Simulation summary

rock-salt vanadium(II) oxide, under biaxial strain of -3% in the (110) plane by MACE-MPA-0 (machine-learned potential) -> strain-induced change in total energy 15.48 meV/atom, average in-plane stress (σxx + σyy)/2 (tensile > 0) -8.047 GPa
orthorhombic ordered Ge0.75Si0.25O2 (Immm) by rigid-ion Morse (force field) -> mean atomic volume 9.1 Å^3/atom
tetragonal ordered PbHf0.5Ti0.5O3 (P4mm) by MACE-MPA-0+D3(BJ) (machine-learned potential) -> lowest zone-center optical phonon frequency (negative if imaginary) 19.81 cm^-1
NaCl-type scandium monoarsenide by r²SCAN -> formation energy per atom -1.61 eV atom⁻¹ [experiment: formation enthalpy = -268 kJ/mol (298 K, thermochemical tables)]
tetragonal aurous chloride (I41/amd) by PBE -> lowest zone-center optical phonon frequency (negative if imaginary) 18.56 cm^-1
orthorhombic ordered ZnS0.5Se0.5 (Amm2) by rev-vdW-DF2 -> formation energy per atom -0.44 eV atom⁻¹
orthorhombic tungsten titanium oxide WTiO4 (Cmmm), +3% [010] uniaxial strain, lateral dimensions fixed by PBE -> D(E) averaged from about 0.2 eV below to about 0.2 eV above EF 0.635 states/eV per atom, strain-induced change in total energy 12.13 meV/atom, uniaxial stress (tension positive) 11.42 GPa
ScInSiGeO7 (C2), C2 order with 100% unlike pairs by SevenNet-l3i5 (machine-learned potential) -> polycrystalline transverse sound velocity 3.469 km s⁻¹, Debye temperature from elastic wave velocities 497.1 K
tetragonal strontium titanium indium carbide Sr3Ti3In2C2 (P-4m2), at the lattice parameters of Sr3Hf3In2C2 by r²SCAN -> mean nearest-neighbour distance 2.534 Å, ⟨dNN⟩ (Ti site, 2-fold coordination) 2.283 Å
YInGaN3 (C2/m), at 12 GPa by PBE -> direction-averaged hole mass mh (harmonic mean) 0.616 mₑ
orthorhombic zirconium pentatelluride (Cmcm) by LDA -> mean atomic volume 32.4 Å^3/atom
monoclinic CuSbCl4 (P2/m) by LDA (remark: doubtful: it includes the strain energy of another functional's geometry) -> formation energy per atom -0.78 eV atom⁻¹